C4H10BN3 (P21/c): theory against experiment

Volume: expt.: 9.30 Å³/atom (203 K, diffraction) | calculated: r²SCAN+rVV10 8.42 Å³/atom